DFT results

According to r2SCAN, SrZn₂F₆ (space group P-31m) (+2% strain applied along the [1-100] axis) has a calculated minimum vertical band gap of 5.530 eV.
According to HSE06, InGa₅P₄As₂ (space group P3m1) (at the lattice parameters of InAl₅P₄As₂) has a calculated minimum vertical band gap of 1.191 eV.
At the HSE06 level, CsMgSbBr₆ (space group P312) (at 3 GPa) shows a calculated minimum vertical band gap of 3.399 eV.
According to DD-RSH-CAM, RbPtO6I (space group P312) (on the lattice of KPtO6I) has a calculated minimum vertical band gap of 5.786 eV.
At the HSE06 level, GaAlN₂ (space group R-3m) (at 9 GPa) shows a calculated minimum vertical band gap of 4.267 eV.
At the PBEsol+SOC level, AcZn₂PN₄ (space group I-42m) (under biaxial strain of +2.25% in the (100) plane) shows a calculated minimum vertical band gap of 1.357 eV.
At the PBEsol0 level, Al₃PAs₂ (space group I-4m2) shows a calculated minimum vertical band gap of 3.184 eV.
According to HSE06, wurtzite magnesium telluride (under biaxial strain of -1.5% in the (0001) plane) has a calculated minimum vertical band gap of 3.320 eV, a total energy per atom referenced to zero strain of 3.177 meV per atom and a half-trace of the in-plane stress tensor (compression negative) of -1.008 GPa. When unstrained MgTe (β, wurtzite, P63mc) is measured, the band gap is 3.49 eV (direct).
At the HSE06 level, MgHgZn₂S₄ (space group R3m) (under biaxial strain of -1.2% in the (0001) plane) shows a calculated minimum vertical band gap of 1.937 eV, a total energy per atom referenced to zero strain of 2.383 meV per atom and a half-trace of the in-plane stress tensor (compression negative) of -1.458 GPa.
According to HSEsol, TlSbTeO₆ (space group P312) (under biaxial strain of +1% in the (0001) plane) has a calculated minimum vertical band gap of 2.918 eV.
According to HSE06, palmierite-type Ba₃Nb₂O₈ (space group R-3m) (under biaxial strain of -2.4% in the (0001) plane) has a calculated minimum vertical band gap of 6.326 eV.
At the HSE06 level, ferroelectric lithium metaniobate (space group R3c) (sheared by +1.2% between the [0001] and [1-100] axes) shows a calculated minimum vertical band gap of 5.050 eV. As measured, unstrained LiNbO3 (R3c) has a smallest direct gap of 4.0 eV (single crystal, 298 K, direct transition).
At the HSE06 level, Sc₃In₂N₅ (space group R-3m) shows a calculated minimum vertical band gap of 3.039 eV.
At the PBEsol level, Al6P5As (space group C222) shows a calculated minimum vertical band gap of 1.402 eV.
At the HSE12s level, aluminium monoselenide (space group R-3m) shows a calculated minimum vertical band gap of 2.878 eV.
At the evGW0@r2SCAN level, wurtzite beryllium monoxide (space group P6₃mc) (+1% strain applied along the [1-100] axis) shows a calculated minimum vertical band gap of 11.12 eV. In experiments on unstrained BeO (P63mc), the band gap is 10.6 eV.
According to HSE06, Cs₂TlTaSe₄ (space group I-42m) has a calculated minimum vertical band gap of 3.310 eV.
At the vdW-DF3-opt1 level, thallium indium telluride (space group I-4m2) shows a calculated minimum vertical band gap of 0.689 eV.
At the DD-r2SCANH level, zircon-type scandium orthovanadate shows a calculated minimum vertical band gap of 4.898 eV. In experiments on it, the optical gap is 3.49 eV (77 K, lowest band of the luminescence excitation spectrum).
At the HSE06 level, YScN₂ (space group Pmmn) (biaxially strained by +1.5% in the (001) plane, cell otherwise fixed) shows a calculated minimum vertical band gap of 1.016 eV.
According to LDA, C₂F₆S (space group P2₁/m) (at 3 GPa) has a calculated minimum vertical band gap of 4.541 eV.
According to r2SCAN0, MgTiIrAl (space group F-43m) (biaxially strained by +2.4% in the (001) plane, cell otherwise fixed) has a calculated minimum vertical band gap of 2.557 eV.
At the RS-DDH level, C₃IN (space group P2₁/m) shows a calculated minimum vertical band gap of 5.514 eV.
According to PBE0, In₂Al₄P₃As₃ (space group P3m1) (under biaxial strain of -1% in the (0001) plane) has a calculated minimum vertical band gap of 2.402 eV.